Simulation summary

Ga3AlO6 in R3 by GGA-PBEsol -> calculated smallest direct gap 3.481 eV [experiment: Al0.5Ga1.5O3 (alloy, monoclinic beta, C2/m): band gap = 5.15 eV (film, XPS energy loss onset)]
YLuSi2O7 in C2, -1.6% biaxial strain in the (001) plane by vdW-DF2 -> calculated smallest direct gap 4.856 eV
Mo4SSeTe6 in No. 6, -1% uniaxial strain along [010] by HSE06@PBE -> calculated smallest direct gap 1.182 eV
Mg4SeTe3 in No. 156, -0.5% biaxial strain in the (0001) plane by HSE06@PBE -> calculated smallest direct gap 2.692 eV